crystal  symmetry  case  functional  remark  result  experimental value
Co  Fm-3m, cubic  -  DFT-PBEsol  -  a-axis length 3.461 Å; density ρ 9.445 g/cm3; mean distance to the closest neighbouring atom 2.447 Å; separation of the closest pair of atoms 2.447 Å  a = 3.546 Å (face-centred cubic, 300 K, powder X-ray diffraction), density 8.8 g/cm³ (fcc, 298 K)
NbMoS2Se2  P-6m2  neutral S-on-Mo antisite, 24-atom cell, from the pure elements  DFT (LDA)  doubtful: it includes the strain energy of another functional's geometry  E$_{form}$ 4.02 eV  -
Li$_{2}$H$_{4}$O$_{2}$BrI  Pmm2, orthorhombic  -  DFT-PBEsol  -  a-axis length 4.188 Å; lattice constant b 6.174 Å; length of lattice vector c 5.292 Å  -
Ta$_{4}$Nb$_{4}$Ru  I4/mmm, tetragonal  -  PET-OMat-S (machine-learned potential)  -  ΔE$_{f}$ -0.10 eV/atom  -
Cu3Au-type Ni$_{3}$Sn  -  Nb replacing Sn, 1 in 8  DFT-PBEsol  -  substitution energy -0.54 eV  -
Mg$_{5}$Pt$_{6}$Ni  Immm, orthorhombic  neutral B in an interstitial position, 36-atom cell, from the pure elements  DFT-HSE06  doubtful: it includes the strain energy of another functional's geometry  E$_{form}$ -0.64 eV  -
CaBi$_{2}$O$_{4}$  R-3m, rhombohedral  free-standing 2D crystal, 1 layer  DFT-HSE06  -  valence band maximum below the vacuum level 5.00 eV  -
Rh$_{3}$Co$_{4}$ (11-20)  R-3m, rhombohedral  6.5 Å film  DFT-PBEsol  -  total magnetic moment per atom 1.29 μ_B/atom  -
Au$_{5}$Cu$_{7}$  C2/m, monoclinic  neutral Au monovacancy (next to 2 Au and 10 Cu), 36-atom cell  DFT-r2SCAN  -  mean density of states in a window of roughly ±0.4 eV centred on E$_{F}$ 0.293 states/eV per atom  -
Nb$_{6}$FeSn$_{2}$  P31m, trigonal  Cd replacing Sn, 1 in 6  DFT-r2SCAN  -  substitution energy 1.44 eV  -
Mg$_{2}$Cd$_{3}$STe$_{4}$ (010)  Cm, monoclinic  4.5 Å film  DFT-PBEsol  -  valence band maximum below the vacuum level 5.71 eV  -
Cr5Rh  P4/mmm  Mn substituting for Cr (13-fold site), 1 in 20  DFT-r2SCAN  doubtful  mean density of states in a window of roughly ±0.4 eV centred on E$_{F}$ 0.597 states/eV per atom; spin polarization near E$_{F}$ 73.43 %; net μ$_{spin}$ per cell 13.83 μB; maximum local spin moment 3.770 μB  -
Si2GeN4  P21/m  neutral Si vacancy (site 2 of 2), 28-atom cell  DFT-r2SCAN  -  average outward movement of the atoms coordinating the defect site 0.125 Å; maximum host-atom displacement 0.165 Å  -
Ba2HoNbO6  Fm-3m  (110) surface, 11.9 Å film  DFT-PBEsol  -  total magnetic moment per atom 0.40 μ_B/atom  -
CoNiCu  P4/nmm, tetragonal  -  PET-OMat-S (machine-learned potential)  -  compression modulus 173 GPa  -
TaTi3C4  Pm-3m  B substituting for C (next to 2 Ta and 4 Ti), 1 in 16  DFT-HSE06  doubtful  substitution energy 0.63 eV  -